Al1 Co2 Ir1 (P4/mmm) / MS-PBEl (remark: doubtful: it includes the strain energy of another functional's geometry) / formation enthalpy: -0.18 eV atom⁻¹
Co1 Ru3 Sc4 (Fmmm) / PBEsol / average DOS within approximately ±0.4 eV of the Fermi level: 0.846 states/eV per atom
Nb4Cr4CN3 (Amm2), neutral C interstitial, 24-atom cell / r2SCAN / largest displacement of a host atom: 0.291 angstrom
W3Ru3Pt2 (Pmmm), neutral Ru-on-W antisite (next to 4 Pt, 4 Ru and 4 W), 32-atom cell, from the pure elements / PET-OMat-S (machine-learned potential) / formation energy E_f: -0.06 eV
Li1 Pb1 Rh1 Ti1 (F-43m) / ωB97X / onset energy of strong light absorption (abs. coeff. 10/μm): 5.704 eV / 589 nm reflectivity: 27.38 % / n at 589 nm: 3.195 / extinction coefficient k at 589 nm: 0.000 / n at 193 nm: 4.615 / extinction coefficient k at 193 nm: 3.599
A15 Nb3Ir, antimony on the niobium site, 1 of 24 replaced / r2SCAN / average DOS within approximately ±0.4 eV of the Fermi level: 0.671 states/eV per atom
Mg1 O2 Zn1 (C2/m), hydrogen on the oxygen site (next to 5 Mg and 1 Zn), 1 of 18 replaced / rev-vdW-DF2 / theoretical largest E_g near the Fermi energy: 2.315 eV / theoretical energy separation between the highest filled and lowest empty states: 0.000 eV; vs experiment: Mg1 O2 Zn1 (alloy, P63mc): band gap = 4.5 eV (film)
Ag5 Au3 Sn1 (Imm2) / PET-OMAD-S (machine-learned potential) / bulk modulus B: 118 GPa
Al5 B2 N7 (R3m), carbon on the nitrogen site (site 5 of 7), 3.57% C substitution / r2SCAN / unit cell dimension a: 2.966 angstrom / unit-cell edge length c: 50.83 angstrom / d_avg (doped site to nearest atom): 1.519 angstrom / relative change in mean atomic volume: 0.679 %
Sc2MnAgC (P4/mmm), neutral Sc vacancy, 30-atom cell, from the pure elements / SevenNet-l3i5 (machine-learned potential) (remark: not the ground state) / formation energy E_f: 2.52 eV
In1 Ir4 Y5 (110) surface (P4/mmm), 4.7 Å thick film / HSE06 / workfunction: 3.21 eV
B6 Ca1 Cr2 (Immm) / PBEsol / Θ_D (elastic): 988.2 K